Ti2Pt2Ni2InAl [P-4m2] / DFT-PBEsol (remark: without LO-TO splitting) / maximum zone-center phonon frequency (no LO-TO splitting) 329 cm-1
CaAg3Ga2 [Cmmm, orthorhombic], -2% biaxial strain in the (001) plane / hybrid DFT (HSE06) / lowest optical-branch frequency at the BZ center (negative for an imaginary mode) 47.42 cm-1
V2Rh3 [Immm], at 12 GPa / DFT (r2SCAN) / average DOS within approximately ±0.2 eV of the Fermi level 0.928 states/eV per atom
ordered Mg0.5Cd0.5SnP2 [I-4, tetragonal] / DFT-PBEsol / me* 0.09 m0
Cu2InBSe4 [I-4, tetragonal] / PET-OMAD-S (machine-learned potential) / cell volume per atom 20.2 Å3/atom
Sr3SSe2 [Immm] / DFT (r2SCAN) / cell volume per atom 29.8 Å3/atom
TiCu2Al [Fm-3m, cubic], +0.8% biaxial strain in the (001) plane / PET-OMat-S (machine-learned potential) / cell volume per atom 13.7 Å3/atom [experimental value: unstrained TiCu2Al (Fm-3m): volume = 13.66 Å³/atom (diffraction)]
La2ScInN [P4/mmm, tetragonal] / PET-OMat-S (machine-learned potential) / cell volume per atom 24.3 Å3/atom
rock-salt TiN [Fm-3m], -2.4% biaxial strain in the (111) plane / hybrid DFT (HSE06) / cell volume per atom 9.0 Å3/atom [experimental value: unstrained TiN (Fm-3m): volume = 9.49 Å³/atom (diffraction)]
Ti2FeIr2PdAl2 [P-4m2, tetragonal], -1% biaxial strain in the (001) plane / HSE12s / net magnetization 0.28 μB per atom
Al2PAs [P-4m2], at 8 GPa / AM05 / cell volume per atom 19.8 Å3/atom
NiIn2 [Fm-3m, cubic] / DFT-PBEsol (remark: doubtful) / average DOS within approximately ±0.4 eV of the Fermi level 0.408 states/eV per atom
YGe [P21/m, monoclinic] / DFT-PBEsol / average DOS within approximately ±0.4 eV of the Fermi level 0.511 states/eV per atom / maximum phonon frequency at Γ (simulation cell) 213.9 cm-1
NaCd2InSe4 [I-42m, tetragonal] / DFT (LDA) / hole effective mass mh* harmonically averaged over directions 0.262 m0
BaHN [Pnma, orthorhombic] / DFT-PBEsol (remark: without LO-TO splitting) / maximum zone-center phonon frequency (no LO-TO splitting) 3156 cm-1
CaMgVI6 [P312, trigonal] / HSE06+D3 / net magnetization 0.33 μB per atom
CdVPd2 [P4/mmm, tetragonal], on the lattice of MgVPd2 / hybrid DFT (HSE06) / average DOS within approximately ±0.2 eV of the Fermi level 0.513 states/eV per atom / average Fermi velocity 5.228 10⁵ m/s
MoRh2Zn [I4/mmm, tetragonal], on the lattice of TaRh2Zn / M11-L / average DOS within approximately ±0.2 eV of the Fermi level 0.897 states/eV per atom / average Fermi velocity 2.394 10⁵ m/s
Al3NAs2 [I-4m2, tetragonal], +0.75% uniaxial strain along [110] / DFT (r2SCAN) / average transverse strain -0.242 %
Nb3CrC4 [Pm-3m, cubic] / AM05 (remark: doubtful: it includes the strain energy of another functional's geometry) / ΔEf -0.36 eV/atom
Pd4SnBi [F-43m, cubic] / DFT (r2SCAN) / average DOS within approximately ±0.2 eV of the Fermi level 0.985 states/eV per atom
Ti5W [Cmmm, orthorhombic] / DFT-PBEsol / cell volume per atom 16.4 Å3/atom
TiPdNiSn [F-43m, cubic] / AM05 / average DOS within approximately ±0.2 eV of the Fermi level 0.651 states/eV per atom / average Fermi velocity 3.187 10⁵ m/s
V5Ni [Cmmm], at 3 GPa / HISS / computed bandgap energy 0.00 eV